Computed values

compound & space group & case & theory & remark & result & observed \\
\hline
As2SeS2 & C2/m & - & r2SCAN+rVV10 & - & enthalpy of formation -0.12 eV atom⁻¹ & - \\
calcium cyanamide (CaCN2) & R-3m & - & r2SCANh & - & average volume per atom 14.5 Å³/atom & volume = 14.54 Å³/atom (diffraction) \\
BaLu2ZnO5 & Pnma & - & r2SCAN & - & enthalpy of formation -3.14 eV atom⁻¹ & - \\
SrBe2B & Cmmm & - & r2SCAN+rVV10 & - & shear modulus 40 GPa; Young's modulus of elasticity 98 GPa & - \\
TiSi39C40 & Pm & gap: HSE06, wavelength: 589, thickness: 500 & an independent-particle absorption spectrum (r2SCAN, shifted to HSE06's gap) & - & calculated absorption onset relative to the band gap 0.64 eV; real part of the complex refractive index at 589 nm 2.63; birefringence value (Δn) at λ = 589 nm 0.048 & - \\
cesium metagermanate (Cs2GeO3) & C2/m & - & r2SCAN & - & compression modulus 31 GPa & - \\
HfZrAl5Si & Imm2 & - & r2SCAN & - & density 5.39 g/cm3; energy above the convex hull of competing phases 52 meV atom⁻¹; energy of cohesion 4.76 eV atom⁻¹; DOS at the Fermi level 0.27 per eV per atom & - \\
La4As3 & I4/mmm & - & anisotropic Eliashberg theory in r2SCAN & - & r2SCAN superconducting critical temperature from the anisotropic Eliashberg equations 3.5 K & La4As3 (anti-Th3P4 type, I-43d): superconducting temperature = 0.65 K \\
copper manganese arsenide (MnCuAs) & Pnma & (110) surface & r2SCAN & - & WF 4.54 eV & - \\
Ta2VO6 & P42/mnm & (100) surface & r2SCAN & - & E_surf 1.42 J m-2 & - \\
Na2PdH4 & P4_2/mnm & - & r2SCAN & - & average volume per atom 12.9 Å³/atom & - \\
Nb2O3F3 & Cmm2 & - & HSE06 & - & enthalpy of formation -2.93 eV atom⁻¹ & - \\
Cd2GeAs4 & Pnma & - & r2SCAN+rVV10 with independent particles and HSE06's gap, at long wavelengths & - & zero-frequency birefringence at the independent-particle level 0.195; independent-particle refractive index in the long-wavelength limit 3.64 & - \\
Cu4AgBe3 & P4/mmm & - & r2SCAN & - & density 7.50 g/cm3; energy above the convex hull of competing phases 42 meV atom⁻¹; energy of cohesion 3.77 eV atom⁻¹; DOS at the Fermi level 0.25 per eV per atom & - \\
LaAgTi2O6 & R32 & wavelength: 193 & HSE06 with independent particles & - & absorption coefficient α at λ = 193 nm from the HSE06 band structure 71.18 per μm; HSE06 high-frequency dielectric constant in the independent-particle approximation 5.29; Abbe value based on the HSE06 electronic structure 15.2 & - \\
SrGe2O5 & P-1 & - & HSE06 & - & dS/dΩ of the strongest Raman line with ω > 50 cm⁻¹ (HSE06) 57.6 10⁻⁹ per cm and steradian; HSE06-calculated total Raman efficiency S_tot for shifts above 50 cm⁻¹ without LO lines 244.7 10⁻⁹ per cm and steradian; fraction of the total integrated Raman intensity in the strongest peak (HSE06) 24 %; HSE06 maximum zone-center phonon frequency without the non-analytical term correction 864 cm⁻¹ & - \\
InGe2O6 & P-31m & (11-21) surface & r2SCAN+rVV10 & may be polar & E_surf 1.26 J m-2 & - \\
potassium cuprate(III) (KCuO2) & Cmcm & temperature: 300 & r2SCAN+U & - & largest eigenvalue of κ_lat (r2SCAN+U, phonon BTE, T = 300 K) 13.27 W/(m K); orientation-averaged κph at room temperature with all elements monoisotopic (Boltzmann transport, r2SCAN with a Hubbard U correction) 6.35 W/(m K); Γ_4ph/Γ_total of heat-carrying phonons at room temperature (r2SCAN+U, BTE) 15.0 %; thermal-conductivity-weighted median phonon mean free path Λ50 at room temperature (Boltzmann transport, r2SCAN with Hubbard U) 8.4 nm; r2SCAN+U phonon thermal conductivity in the a direction at room temperature from Boltzmann transport theory 2.10 W/(m K); lattice thermal conductivity along the b axis at room temperature (BTE, r2SCAN+U) 3.41 W/(m K) & - \\
Ti4ON3 & Pm-3m & - & r2SCAN & - & ΔR between polarizations at 555 nm 0 points & - \\
LiMgBN2 & I-4m2 & - & BSE on r2SCAN & - & boron K-edge XANES linear dichroic signal 21.20 Mb & - \\
Co3RhSn3Ge3Te6(01-12) surface & R3 & no spin & r2SCAN & may be polar & E_surf 0.87 J m-2 & - \\
ScInN2 & R-3m & - & r2SCAN+rVV10 & - & average volume per atom 11.9 Å³/atom & - \\
CsTi3GeBi4 & P6/mmm & - & r2SCAN & - & shear modulus 15 GPa; Young's modulus of elasticity 38 GPa & - \\
GaVO3 & P-1 & temperature: 300 & Boltzmann equation in PET-OMat, on a structure that the potential relaxed and DFT didn't & - & mean ratio of phonon linewidth to phonon frequency at room temperature from the Boltzmann equation with MLIP force constants 1.06 %; fractional contribution of the wave-like channel to κph at room temperature from the BTE using a machine-learning potential (MLP) 1.29 %; proportion of heat-carrying phonon scattering due to 4-phonon interactions at room temperature (Peierls-Boltzmann equation, machine-learning force field) 4.6 %; Λ50 at room temperature (phonon BTE, MLIP) 47.1 nm & - \\
ordered Sn0.5Ge0.5Te & R3m & temperature: 300, bands: hse06, carriers: electrons, doping: 19 & r2SCAN's bands fitted to HSE06's (with spin-orbit coupling) & - & HSE06+SOC band gap of the bands used 0.40 eV & - \\
(BF3)(CF4)2(SeF4) & P1 & gap: G0W0 & derived from HSE06, and from the Bethe-Salpeter equation (on r2SCAN's bands, from G0W0's gap), with any spin-orbit correction & - & first bright exciton energy with spin-orbit correction 5.86 eV & - \\
RbBiO2 & C2/c & - & HSE06 & - & calculated smallest valence-to-conduction band separation at the same k-point 3.05 eV; calculated electronic band gap Eg with SOC included 2.99 eV & - \\
HgBe3Te4 & I-42m & - & r2SCAN+rVV10 & - & enthalpy of formation -0.36 eV atom⁻¹ & - \\
TiGe & Pnma & - & r2SCAN & - & density 6.27 g/cm3; energy above the convex hull of competing phases 36 meV atom⁻¹; energy of cohesion 4.90 eV atom⁻¹; DOS at the Fermi level 0.22 per eV per atom & TiGe (orthorhombic, Pmm2): density = 5.86 g/cm³ \\
ordered TlSe0.5S0.5 & Fmmm & temperature: 300 & Boltzmann equation in r2SCAN+rVV10 & - & average relative linewidth ⟨Γ/ω⟩ at room temperature from the r2SCAN phonon Boltzmann equation 12.34 % & - \\
Be2GeO4 & P2_1/c & - & r2SCAN & - & average volume per atom 9.4 Å³/atom & - \\
magnesium niobate (MgNb2O6) & R3 & - & r2SCAN & - & average volume per atom 12.2 Å³/atom & MgNb2O6 (Pbcn): volume = 11.31 Å³/atom (diffraction) \\